Calculated properties

Task: estimate the PBEsol result for MnFe<sub>3</sub>Ni<sub>4</sub> (P2/m, #10) (under biaxial strain of -1.5% in the (001) plane).
Answer: a-axis lattice constant 4.252 Å, unit cell dimension b 2.425 Å, lattice constant c 8.243 Å, crystal density 9.039 g/cm³, mean NN distance 2.425 Å and shortest Mn–neighbor distance in the first coordination shell 2.425 Å

Task: estimate the PBE result for 3C-SiC (F-43m) (at 2.5 GPa).
Answer: a-axis lattice constant 4.362 Å, crystal density 3.208 g/cm³, mean NN distance 1.889 Å, shortest C–neighbor distance in the first coordination shell 1.889 Å, distance from carbon to the furthest atom in its first coordination sphere 1.889 Å and relative volume change -1.146 %
In the lab, SiC (cubic, F-43m) at ambient pressure shows a density of 3.2 g/cm³ (298 K). In the lab, SiC (β (cubic), F-43m) at ambient pressure shows a = 4.36 Å.

Q: What does rVV10 give for Pb2TiSnO6 (P4mm) (+1% uniaxial strain along [110])?
A: The a-axis lattice constant is 3.931 Å, the lattice constant c is 9.316 Å, the crystal density is 7.809 g/cm³, the mean NN distance is 2.073 Å, the shortest Sn–neighbor distance in the first coordination shell is 1.976 Å and the distance from tin to the furthest atom in its first coordination sphere is 2.079 Å.

Q: What does r2SCAN give for ordered Sn<sub>0.5</sub>Si<sub>0.5</sub>O<sub>2</sub> (Pc, #7) (under biaxial strain of +1% in the (001) plane)?
A: The a-axis lattice constant is 5.570 Å, the unit cell dimension b is 8.093 Å, the lattice constant c is 4.238 Å, the crystal density is 3.665 g/cm³, the mean NN distance is 1.733 Å and the shortest Sn–neighbor distance in the first coordination shell is 1.921 Å.

Q: What does PBEsol give for Li2CoMn3O8 (R3m) (-1% biaxial strain in the (0001) plane)?
A: The a-axis lattice constant is 5.634 Å, the lattice constant c is 14.21 Å, the crystal density is 4.662 g/cm³, the mean NN distance is 1.878 Å, the shortest Co–neighbor distance in the first coordination shell is 1.865 Å and the distance from cobalt to the furthest atom in its first coordination sphere is 1.941 Å.

Task: estimate the PBEsol result for MgAgZn2 (Fm-3m) (at 12 GPa).
Answer: a-axis lattice constant 6.088 Å, crystal density 7.738 g/cm³, mean NN distance 2.636 Å, shortest Zn–neighbor distance in the first coordination shell 2.636 Å, distance from zinc to the furthest atom in its first coordination sphere 2.636 Å and relative volume change -10.52 %

Task: estimate the PBEsol result for a sheet of TiSnSe<sub>4</sub>.
Answer: a-axis lattice constant 3.583 Å, unit cell dimension b 6.513 Å, mean NN distance 2.583 Å and out-of-plane distance between the outermost atoms 3.149 Å

Q: What does PBEsol give for Ca<sub>2</sub>CuO<sub>2</sub>Cl<sub>2</sub> (I4/mmm, #139)?
A: The a-axis lattice constant is 3.842 Å, the lattice constant c is 14.86 Å, the crystal density is 3.735 g/cm³ and the mean NN distance is 2.310 Å.
In the lab, it shows a = 3.868, c = 15.032 Å (single crystal, 293 K, single-crystal X-ray diffraction).

Q: What does r2SCAN give for SnSi3O8 (P2/m) (Pm order)?
A: The a-axis lattice constant is 4.301 Å, the unit cell dimension b is 2.809 Å, the lattice constant c is 8.747 Å, the crystal density is 5.201 g/cm³ and the mean NN distance is 1.806 Å.

Task: estimate the PBE+U result for Sr5NiV4O14 (P1).
Answer: a-axis lattice constant 5.713 Å, unit cell dimension b 5.713 Å and lattice constant c 11.85 Å

Task: estimate the PBEsol result for T′-La<sub>2</sub>PdO<sub>4</sub> (I4/mmm, #139).
Answer: a-axis lattice constant 4.041 Å, lattice constant c 12.46 Å, crystal density 7.316 g/cm³ and mean NN distance 2.221 Å
Experimentally, it has a = 4.055, c = 12.62 Å (powder) and a density of 7.177 g/cm³ (powder, X-ray).

Task: estimate the PBE result for LuPrSn<sub>6</sub> (P4/mmm, #123) (under biaxial strain of -0.8% in the (001) plane).
Answer: a-axis lattice constant 4.705 Å, lattice constant c 9.464 Å, crystal density 8.149 g/cm³, mean NN distance 3.306 Å, shortest Sn–neighbor distance in the first coordination shell 3.300 Å and distance from tin to the furthest atom in its first coordination sphere 3.374 Å

Task: estimate the r2SCAN result for ordered GeS<sub>0.5</sub>Se<sub>1.5</sub> (C2, #5).
Answer: a-axis lattice constant 8.320 Å, unit cell dimension b 9.407 Å, lattice constant c 8.325 Å, crystal density 4.224 g/cm³, mean NN distance 2.314 Å and β angle of the conventional unit cell 91.05 °

Q: What does PBE give for Ba<sub>2</sub>ZnMoO<sub>6</sub> (Fm-3m, #225) (pressure: 16 GPa)?
A: The a-axis lattice constant is 7.939 Å, the crystal density is 7.062 g/cm³, the mean NN distance is 2.103 Å, the shortest Mo–neighbor distance in the first coordination shell is 1.908 Å, the distance from molybdenum to the furthest atom in its first coordination sphere is 1.908 Å and the relative volume change is -9.571 %.
Experimentally, Ba2ZnMoO6 (Fm-3m) at ambient pressure has a = 8.103 Å.

Task: estimate the PBEsol result for Ce<sub>3</sub>ZrO<sub>8</sub> (C2/c, #15) (under biaxial strain of +3.6% in the (010) plane).
Answer: a-axis lattice constant 11.02 Å, unit cell dimension b 10.52 Å, lattice constant c 5.537 Å, crystal density 6.620 g/cm³, mean NN distance 2.188 Å and shortest O–neighbor distance in the first coordination shell 2.073 Å

Q: What does PBE give for Ti<sub>3</sub>Co<sub>3</sub>Si<sub>2</sub>Ge (P-6, #174) (under biaxial strain of -1% in the (0001) plane)?
A: The a-axis lattice constant is 6.028 Å, the lattice constant c is 3.738 Å, the crystal density is 6.342 g/cm³, the mean NN distance is 2.409 Å, the shortest Ti–neighbor distance in the first coordination shell is 2.565 Å and the distance from titanium to the furthest atom in its first coordination sphere is 3.150 Å.